First-principles data

Ba2TiO4 (Ama2) | r²SCAN | volume per atom: 18 Å³/atom; vs experiment: Ba2TiO4 (P21/c): volume = 17.65 Å³/atom (diffraction)
LaYNi2C4 (Amm2) | r²SCAN | volume per atom: 13 Å³/atom
NaFe2O4 (P2/m) | r²SCAN | volume per atom: 11 Å³/atom
ScZrBi (Pmmn) | GGA-PBE | maximum local moment m_max: 0.28 Bohr magnetons | saturation magnetization: 0.00 T | unsigned degree of spin polarisation at E_F: 0.0 % | E(lowest non-FM order) − E(FM): -1 meV per magnetic atom